r2SCAN meta-GGA gives V3CN (C2/m) a crystallographic density Dx of 5.98 g/cm3, an energy relative to competing phases of 38 meV/atom, a cohesive energy of the solid of 6.17 eV/atom and a DOS(EF) of 0.57 per eV per atom. r2SCAN+rVV10 predicts that La2SI2 (R-3m) has a crystallographic density Dx of 5.50 g/cm3, an energy relative to competing phases of -40 meV/atom, a cohesive energy of the solid of 4.91 eV/atom and a DOS(EF) of 0.28 per eV per atom. r2SCAN meta-GGA gives IrBa5Ge2 (Fmmm, orthorhombic) a ΔEf of -0.50 eV/atom. r2SCAN meta-GGA gives Mn2Ni2SbAs (P-4m2) a crystallographic density Dx of 7.39 g/cm3, an energy relative to competing phases of 19 meV/atom, a cohesive energy of the solid of 3.91 eV/atom and a DOS(EF) of 0.30 per eV per atom. r2SCAN+U gives Fe2SbF3 (C2, monoclinic) a crystallographic density Dx of 4.78 g/cm3 and an energy relative to competing phases of 291 meV/atom. r2SCAN meta-GGA gives Tl2GeO3 (Pnma) a ΔEf of -1.30 eV/atom. r2SCAN meta-GGA predicts that KYGeS4 (P21) has a crystallographic density Dx of 3.05 g/cm3, an energy relative to competing phases of -20 meV/atom and a cohesive energy of the solid of 4.42 eV/atom. r2SCAN+U gives mullite-type Mn2PrO5 (remark: 4f levels left out) a calculated electronic band gap of 1.57 eV. r2SCAN+rVV10 predicts that PaCsS3 (P63/mmc, hexagonal) has a bulk modulus (K) of 36 GPa, an elastic shear modulus of 14 GPa and an E-modulus of 37 GPa. r2SCAN+rVV10 gives AuTl2As (Cmcm) a ΔEf of -0.03 eV/atom. r2SCAN meta-GGA gives ScPt4AuGe (P4/mmm) an elastic shear modulus of 64.2 GPa and an E-modulus of 174 GPa. r2SCAN meta-GGA predicts that MnGeIrO6 (P-421m, tetragonal) has a net spin moment of 0.00 μB/atom. r2SCAN meta-GGA predicts that the (10-10) surface plane of ReScSi (P-62m, hexagonal) has a surface formation energy of 2.29 J/m². r2SCAN meta-GGA predicts that Ir3EuB (Fd-3m, cubic) has a bulk modulus B0 of 150 GPa. r2SCANh predicts that Lu2CaO4 (Fd-3m, cubic) has a calculated electronic band gap of 5.18 eV. r2SCAN+rVV10 predicts that FeZnCsTe3 (Pmm2, orthorhombic) has a ΔEf of -0.53 eV/atom. r2SCANh predicts that Al2GaP3 (P3m1, trigonal) has a calculated electronic band gap of 2.24 eV. r2SCAN meta-GGA predicts that NiSe (P4/nmm, tetragonal) has a cell volume per atom of 18.5 Å³/atom. As measured, NiSe (P63/mmc) has a volume of 15.51 Å³/atom (diffraction). DFT-LDA gives beta-Cu2P2O7 (compare: mixture) a calculated LDA band gap of 0.55 eV. r2SCAN meta-GGA gives TaUCa4O9 (P3c1, trigonal) a calculated electronic band gap of 1.78 eV. r2SCAN meta-GGA predicts that CsH4 (P63/m, hexagonal) has a cell volume per atom of 29.4 Å³/atom. r2SCAN meta-GGA predicts that Li3CuF6 (R-3) has a cell volume per atom of 10.0 Å³/atom. r2SCAN meta-GGA gives AgCaSr (Pnma, orthorhombic) a crystallographic density Dx of 3.84 g/cm3, an energy relative to competing phases of 8 meV/atom, a cohesive energy of the solid of 2.46 eV/atom and a DOS(EF) of 0.73 per eV per atom. DFT (PBE) predicts that LiSiBO4 (Pc, monoclinic) has a ΔEf of -2.56 eV/atom.